First-principles data

SrAgF4 (space group I4/mcm) by DFT-r2SCAN => formation energy -2.80 eV per atom
monoclinic Mg2O8Ti3 (space group C2/m, No. 12) by DFT-r2SCAN => formation energy -3.20 eV per atom
γ-LiFeO2 (space group I41/amd) by r2SCAN+U => formation energy -1.95 eV per atom [experiment: LiFeO2 (alloy, Fm-3m): formation enthalpy -750.7 kJ/mol, or -1.945 eV/atom (solution calorimetry)]
orthorhombic mercury(II) hydroxide fluoride (Hg(OH)F) (space group P2_12_12_1, No. 19) by DFT-r2SCAN => formation energy -1.14 eV per atom
Pb2ZrTiO6 (space group P4mm) by DFT-r2SCAN => formation energy -2.61 eV per atom
monoclinic Te4Ti3 (space group C2/m, No. 12) by DFT-r2SCAN => formation energy -0.86 eV per atom
tetragonal Ca2O4Ti (space group I4/mmm, No. 139) by DFT-r2SCAN => formation energy -3.34 eV per atom
Ag2HgGeTeSe3 (space group Cm) by r2SCAN+rVV10 => formation energy -0.18 eV per atom